| formula | space group | case | lab value | method | remark | result |
|---|---|---|---|---|---|---|
| ordered AlSe₀.₅S₀.₅ | - | 2D sheet, -1% biaxial strain in its plane | - | DFT-PBE | - | mean nearest-neighbor separation 2.389 Å; geometric thickness (center to center of the outermost atoms) 4.859 Å; shortest Al–X distance (X in the first shell) 2.344 Å; maximum first-shell bond length around aluminum 2.593 Å |
| TbYAl₄ | P6/mmm | -1.2% biaxial strain in the (11-20) plane | - | DFT-PBEsol | - | DOS within ~0.2 eV of EF 1.542 states/eV per atom; spin polarization near the Fermi level -73.21 %; largest atomic spin magnetic moment 5.968 Bohr magnetons; strain energy 2.275 meV/atom; average in-plane stress (tensile positive) -2.033 GPa |
| MnFe₂Co₂Ni₇ | Pmmm | - | - | MACE-MPA-0 (machine-learned potential) | - | ΔHf -0.07 eV atom⁻¹ |
| GeHfO₃ | Pm3̄m | at 3 GPa | - | DFT-PBEsol | without LO-TO splitting | top zone-centre optical mode 672 1/cm |
| ordered AlSe₀.₂₅S₀.₇₅ | Pm | - | - | HSE06@PBE | - | calculated energy band gap 2.50 eV |
| ordered Hf₀.₅Zr₀.₅S₂ | - | 2D sheet, +3.6% uniaxial strain along a shortest lattice vector, other dimensions held | - | DFT-r2SCAN | - | electron affinity 5.15 eV |
| zinc-blende BP | F-43m | - | BP (F-43m): smallest direct gap 4.25 eV (film, photo- and electroreflectance) | GFN1-xTB (tight binding) | - | calculated Eg (direct) 3.184 eV |
| Sr2HfRuO6 | I4/m | +2% biaxial strain in the (100) plane, other dimensions held | - | DFT-PBE | - | mean nearest-neighbor separation 2.166 Å; shortest Sr–X distance (X in the first shell) 2.696 Å; maximum first-shell bond length around strontium 3.122 Å |
| Si5C | I-4m2 | +2% uniaxial strain along [001] | - | DFT-r2SCAN | - | calculated energy band gap 0.00 eV |
| ordered Sn₀.₂Ge₀.₈S₀.₄Se₀.₆ | R3m | +1% biaxial strain in the (10-10) plane | - | DFT (LDA) | - | cell volume per atom 21.5 A^3/atom |
| Al2InGaO6 | R3 | at 4 GPa | - | BLYP+D3 | doubtful | harmonic average of the effective mass of holes over crystal directions 2.136 m_0 |
| MnFePd6 | Fm-3m | - | - | DFT-PBEsol | - | ΔHf -0.14 eV atom⁻¹ |